Computed values

r2SCAN predicts that Fe10GaAl5 in I422 has a density of 6.27 g/cm³, an energy above competing phases of 133 meV/atom, a cohesive energy of 4.30 eV/atom and a states at Fermi level of 0.45 per eV per atom.
r2SCAN+rVV10 gives a neutral Ag vacancy in Cs12Ag6BiTa5Te24 in F222 (Ag-rich) a formation energy of 0.81 eV.
r2SCAN+rVV10 gives TaOI$_{3}$ (tantalum oxytriiodide) in P6$_{3}$/mcm, No. 193 a shear modulus of 12 GPa and a Young's modulus of 31 GPa.
HSE06 gives ScBeZnMgNaSe$_{5}$ in Pm, No. 6 a theoretical least direct gap of 2.31 eV.
r2SCAN gives Fe7Co8Al in Pm-3m a density of 8.08 g/cm³, an energy above competing phases of 1 meV/atom, a cohesive energy of 4.89 eV/atom and a states at Fermi level of 0.25 per eV per atom.
r2SCAN predicts that Y5Co4Ga3 in Pm has a density of 6.33 g/cm³, an energy above competing phases of 173 meV/atom, a cohesive energy of 4.28 eV/atom and a states at Fermi level of 0.52 per eV per atom.
r2SCAN predicts that Ni$_{15}$Sc$_{6}$Si$_{7}$ in R3m, No. 160 has a formation energy of -0.74 eV/atom.
r2SCAN gives Nb$_{4}$O$_{7}$ in P$\bar{1}$, No. 2 a density of 5.04 g/cm³, an energy above competing phases of 90 meV/atom and a cohesive energy of 6.76 eV/atom.
r2SCAN predicts that CdNdAsO in R$\bar{3}$m, No. 166 has a formation energy of -1.90 eV/atom.
PBEsol predicts that Zr$_{2}$O$_{3}$ (zirconium sesquioxide) in P$\bar{4}$m2, No. 115 has a density of 6.92 g/cm³, an energy above competing phases of -3 meV/atom and a states at Fermi level of 0.16 per eV per atom.
Experiment gives BeTe (F-43m) a smallest direct gap of 4.2 eV and a band gap of 2.8 eV. HSE06 predicts that wurtzite BeTe in P63mc has a theoretical least direct gap of 3.56 eV and a theoretical band gap with spin-orbit coupling of 2.57 eV.
r2SCAN gives the (100) AlZnAsTe surface in P$\bar{4}$2$_{1}$m, No. 113 a surface energy of 0.63 J/m2.
r2SCAN predicts that TaNb2AuC2S in R3m has a formation energy of -0.69 eV/atom.
r2SCAN gives the (100) MgLaSrSbO$_{6}$ surface in P2$_{1}$, No. 4 a surface energy of 1.48 J/m2.
r2SCAN+U gives Mn$_{7}$Ca$_{8}$Si$_{17}$O$_{48}$ in P1, No. 1 (remark: the magnetic order is undecided) a magnetic moment of 0.06 μB/atom.
In experiments on MgSiAs2 (I-42d), the band gap is 1.83 eV and the optical gap is 1.83 eV (at an unstated temperature). HSE06 gives chalcopyrite magnesium silicon arsenide in I$\bar{4}$2d, No. 122 a theoretical least direct gap of 1.78 eV and a theoretical band gap with spin-orbit coupling of 1.73 eV.